{"formula": "rock-salt ZrN", "sg": "Fm-3m", "experiment": "volume = 11.99 Å³/atom (diffraction)", "xc": "vdW-DF3-opt2", "volume per atom [Å³/atom]": 12.0}
{"formula": "PdK2Se10", "sg": "Pbam", "xc": "DFT (r2SCAN)", "volume per atom [Å³/atom]": 30.5}
{"formula": "CdNa2Ge2Se6", "sg": "Cc", "case": "at the r2SCAN+rVV10 geometry", "xc": "DD-r2SCANH with spin-orbit coupling", "calculated minimum vertical gap between the valence and conduction bands [eV]": 2.92}
{"formula": "CaTi2O4-type Cr2MgO4", "xc": "HSEsol", "remark": "in its own antiferromagnetic order", "total magnetic moment per atom [μB per atom]": 0.00}
{"formula": "scheelite-type NaIO4", "experiment": "static permittivity = 6.3 (scheelite structure, polycrystal, 298 K)", "xc": "r2SCAN+D3", "total (electronic + ionic) dielectric constant": 8.1}
{"formula": "Au3Hf", "sg": "Pmmn", "xc": "optB88-vdW", "volume per atom [Å³/atom]": 18.3}
{"formula": "FeOCl", "sg": "Pmmn", "xc": "r2SCAN+D3", "modulus of elasticity in shear (isotropic) [GPa]": 26.2, "E (polycrystalline average) [GPa]": 64.7, "isotropic transverse contraction ratio": 0.236, "elastic stiffness c11 [GPa]": 151, "elastic stiffness c12 [GPa]": 55.4, "elastic stiffness c13 [GPa]": 13.3}
{"formula": "face-centered cubic Pb", "experiment": "volume = 30.33 Å³/atom (diffraction)", "xc": "DFT (r2SCAN)", "volume per atom [Å³/atom]": 31.1}
{"formula": "Sr", "sg": "Fm-3m", "experiment": "shear modulus = 6.03 GPa (α (A1), 298 K), Young's modulus = 15.7 GPa, Poisson's ratio = 0.28 (fcc, polycrystal, derived from measured elastic moduli), C11 = 17 GPa (from measured phonon spectra), C12 = 12.04 GPa (from measured phonon spectra)", "xc": "BLYP", "modulus of elasticity in shear (isotropic) [GPa]": 6.43, "E (polycrystalline average) [GPa]": 16.1, "isotropic transverse contraction ratio": 0.249, "elastic stiffness c11 [GPa]": 13.6, "elastic stiffness c12 [GPa]": 9.2, "elastic stiffness c13 [GPa]": 9.2}
{"formula": "AlCl3", "sg": "C2/m", "experiment": "a = 5.914, b = 10.234, c = 6.148 Å (diffraction structure refinement, on the paper's own axes)", "xc": "vdW-DF-cx", "lattice parameter a [Å]": 5.937, "b-axis length [Å]": 10.279, "cell parameter along the c axis [Å]": 6.222, "beta [degrees]": 108.09}
{"formula": "NaIn(TeO3)2", "sg": "Pbca", "xc": "DFT (PBEsol)", "formation energy [eV per atom]": -1.38}
{"formula": "Cr2N", "sg": "P-31m", "experiment": "band gap = 0 eV (metallic, no gap)", "xc": "HSE06+D3", "calculated energy band gap [eV]": 0.00}
{"formula": "VMgLiO4", "sg": "Cmcm", "experiment": "static permittivity = 9.1 (microwave dielectric measurement)", "xc": "DFT (r2SCAN)", "total (electronic + ionic) dielectric constant": 8.8}
{"formula": "InYBa2Te5", "sg": "Cmc2_1", "experiment": "band gap = 1.36 eV (powder, diffuse reflectance)", "xc": "r2SCANh", "calculated minimum vertical gap between the valence and conduction bands [eV]": 1.60}
{"formula": "modified-fluorite RuO2", "experiment": "RuO2 (P42/mnm): volume = 10.46 Å³/atom (diffraction)", "xc": "hybrid DFT (HSE06)", "volume per atom [Å³/atom]": 9.5}
{"formula": "α-PbAlO4B", "experiment": "a = 6.921, b = 5.713, c = 8.021 Å (diffraction, on the paper's own axes)", "xc": "r2SCAN+D4", "lattice parameter a [Å]": 6.941, "b-axis length [Å]": 5.733, "cell parameter along the c axis [Å]": 8.054}
{"formula": "Ca3Ga3TaSi2O14", "sg": "P321", "xc": "r2SCAN+D4", "formation energy [eV per atom]": -2.94}
{"formula": "CrSb2", "sg": "Pnnm", "experiment": "Debye temperature = 290 K (marcasite/loellingite type, 90 K, calorimetric, maximum of the temperature-dependent Debye temperature)", "xc": "r2SCAN+D4", "longitudinal elastic wave velocity [km/s]": 4.35, "shear-wave speed [km/s]": 2.60, "ΘD [K]": 299}
{"formula": "alpha-GeSe", "case": "at the r2SCAN+rVV10 geometry", "experiment": "band gap = 1.2 eV (optical)", "xc": "LC-ωPBE", "calculated energy band gap [eV]": 5.43}
{"formula": "A15 SnNb3", "sg": "Pm-3n", "experiment": "a = 5.293 Å (cubic A15, 300 K, X-ray powder diffraction)", "xc": "optB88-vdW", "lattice parameter a [Å]": 5.312}
{"formula": "spinel CdCr2Se4", "sg": "Fd-3m", "xc": "r2SCANh", "formation energy [eV per atom]": -0.91}
{"formula": "Heusler MnRu2Si", "sg": "Fm-3m", "xc": "vdW-DF3-opt2", "remark": "in its own antiferromagnetic order", "total magnetic moment per atom [μB per atom]": 0.00}
{"formula": "rutile TiO2", "sg": "P42/mnm", "case": "on the r2SCAN structure", "experiment": "smallest direct gap = 3.2 eV (rutile)", "xc": "LC-ωPBE", "calculated minimum vertical gap between the valence and conduction bands [eV]": 8.79}
{"formula": "Mn2CaO4", "sg": "Pbcm", "xc": "SCAN", "longitudinal elastic wave velocity [km/s]": 7.01, "shear-wave speed [km/s]": 4.07, "ΘD [K]": 605}